DFT results

In the lab, unstrained HgTe (F-43m) shows a volume of 33.70 Å³/atom (diffraction).
Task: estimate the r2SCAN meta-GGA result for cinnabar mercury(II) telluride (ε<sub>biax</sub> = +0.75% in the (0001) plane).
Answer: volume per atom 33.1 Å3/atom